When a neutral In vacancy (VIn) in monoclinic In2Al3As5 (Cm) (30-atom cell, from the pure elements) is calculated with PBEsol+D3(BJ) (remark: doubtful: it includes the strain energy of another functional's geometry), the defect formation energy is 3.6 eV.
We ran DFT (LDA) on the (001) surface plane of orthorhombic TiMo2 (Fmmm) (13.1 Å film) and found that its work function is 4.8 eV.
We ran DFT-PBE on the (010) surface plane of monoclinic HfTiSi2 (P2_1/m) (5.6 Å film) and found that its density of states within about 0.2 eV of the Fermi level is 0.516 states/eV per atom.
We ran DFT-r2SCAN on scheelite SrWO4 (I4_1/a) and found that its lattice constant a is 5.445 Å, its lattice constant c is 11.94 Å, its density is 6.292 g/cm³, its mean distance to the nearest neighbour is 1.926 Å and its shortest distance between two atoms is 1.796 Å. Measurements on it find a = 5.4, c = 11.9 Å (tetragonal) and a density of 6.354 g/cm³ (scheelite).
When AlInGa4N6 (Cm) is calculated with MACE-MPA-0+D3(BJ) (machine-learned potential), the energy of formation is -0.7 eV/atom.
We ran MS2 on Ga substituting for Cd in MgCdS2 (R-3m) (1 in 7) and found that its computed widest gap near the Fermi level is 1.288 eV and its computed gap between filled and empty levels is 0.000 eV.
We ran DFT-PBEsol on the (11-20) surface of CoCuAl3 (P3m1) (8.1 Å film) and found that its surface energy is 1.8 J/m2.
When CuAu-ordered AlGaAs2 is calculated with DFT-PBE, the density is 4.329 g/cm³, the mean distance to the nearest neighbour is 2.483 Å, the mean distance from Al to its 4 nearest neighbours is 2.480 Å and the mean distance from Ga to its 4 nearest neighbours is 2.491 Å.
We ran DFT-PBEsol on Pb replacing Al (PbAl) in orthorhombic AlBN2 (Pmc2_1) (1 in 8) and found that its computed widest gap near the Fermi level is 1.904 eV and its computed gap between filled and empty levels is 0.018 eV.
We ran DFT-r2SCAN on tetragonal SrPbTi2O6 (I-42m) (remark: doubtful) and found that its hole mass (harmonic mean over directions) is 1.074 m_e.
When Al replacing Zn (AlZn) in stannite CuZn2GaS4 (1 in 8) is calculated with DFT-r2SCAN, the lattice constant a is 5.375 Å, the lattice constant c is 10.71 Å, the mean distance from the doped site to its 4 nearest neighbours is 2.288 Å and the change in volume per atom is 1.391 %.
When GdFeO3-type BaZrS3 is calculated with DFT-r2SCAN, the lattice constant a is 7.130 Å, the lattice constant b is 10.03 Å, the lattice constant c is 7.034 Å, the density is 4.289 g/cm³, the mean distance to the nearest neighbour is 2.672 Å and the mean distance from Zr to its 6 nearest neighbours is 2.552 Å. Measurements on it find a = 7.061, b = 9.977 Å (distorted perovskite, Pnma setting, powder XRD, on the paper's own axes).
When beta-NaFeO2-type ZnGeN2 is calculated with DFT-PBEsol, the energy of formation is -0.3 eV/atom.
We ran HSE06@PBE on the (110) surface plane of cubic SrF2 (Fm-3m) (10.4 Å film) and found that its computed smallest direct gap is 7.423 eV.
We ran DFT-HSE06 on the (110) surface plane of zinc-blende GaP (21.1 Å film) and found that its computed band gap is 1.7 eV. Experimentally, bulk GaP (zincblende, F-43m) has a band gap of 2.27 eV (300 K).
We ran PBE+D3(BJ) on triclinic CuC2N2S2 (P-1) and found that its density of states within about 0.4 eV of the Fermi level is 0.277 states/eV per atom.
When a neutral Cd interstitial in Cd3S2Se (P3m1) (24-atom cell) is calculated with r²SCAN+rVV10, the computed widest gap near the Fermi level is 0.504 eV and the computed gap between filled and empty levels is 0.000 eV.
We ran DFT-PBEsol on the (001) surface plane of scheelite-type AgReO4 (11.3 Å film) and found that its electron affinity is 5.3 eV.
We ran DFT-PBE on trigonal In3P2Sb (P3m1) and found that its lattice constant a is 4.369 Å and its lattice constant c is 10.75 Å.
When a neutral Cd vacancy (VCd) in sphalerite-type CdSe (32-atom cell) is calculated with DFT-PBE, the mean outward shift of the defect site's first shell of neighbours is -0.178 Å and the largest shift of a host atom is 0.178 Å.
When the (110) surface plane of B2 SiCo (9.8 Å film) is calculated with DFT-PBEsol (remark: doubtful: it includes the strain energy of another functional's geometry), the surface energy is 1.2 J/m2.
We ran DFT-r2SCAN on a neutral Si antisite on the Ge site (SiGe) in monoclinic WGeSi (C2/m) (36-atom cell) and found that its density of states within about 0.4 eV of the Fermi level is 0.152 states/eV per atom.
When the (110) surface of YScInN3 (I4mm) (9.4 Å film) is calculated with DFT (LDA) (remark: doubtful: it includes the strain energy of another functional's geometry), the surface energy is 1.2 J/m2.
When a neutral Al vacancy (VAl) (site 1 of 4) in orthorhombic CuAl7 (Pmmm) (32-atom cell) is calculated with DFT-PBEsol, the mean outward shift of the defect site's first shell of neighbours is -0.065 Å and the largest shift of a host atom is 0.564 Å.
We ran DFT-PBE on the (001) surface plane of tetragonal Li2MnCoAs2 (P-4m2) (12.5 Å film) (remark: doubtful) and found that its density of states within about 0.2 eV of the Fermi level is 0.564 states/eV per atom, its spin polarisation near the Fermi level is -17.48 % and its largest spin moment on one atom is 2.271 μB.
We ran PET-OMAD-S (machine-learned potential) on the (100) surface plane of orthorhombic TiPdSi2 (Pmn2_1) (7.8 Å film) and found that its surface energy is 1.4 J/m2.
When neutral interstitial H (H(i)) in hexagonal Ta4NbN5 (P-6m2) (40-atom cell, from the pure elements) is calculated with DFT-r2SCAN, the defect formation energy is 1.1 eV.
When the (10-11) surface plane of CaAl2Si2-type BaCd2As2 (10.6 Å film) is calculated with DFT-PBE, the ionization energy is 3.7 eV.
When the (010) surface plane of monoclinic B2NAs (C2/m) (6.5 Å film) is calculated with DFT-PBE, the computed smallest direct gap is 0.313 eV.
We ran DFT-PBE on the (100) surface plane of tetragonal SrHfO3 (I4/mcm) (11.6 Å film) and found that its mean distance to the nearest neighbour is 2.129 Å, its distance between the film's outermost nuclei is 10.63 Å and its shortest distance between two atoms is 1.938 Å.
When the (100) surface plane of orthorhombic SnSiO4 (Pmn2_1) (9.0 Å film) is calculated with DFT-PBE, the surface energy is 1.1 J/m2.
We ran DFT-PBE on the (010) surface of VMo3 (Cmmm) (4.4 Å film) and found that its computed band gap is 0.0 eV.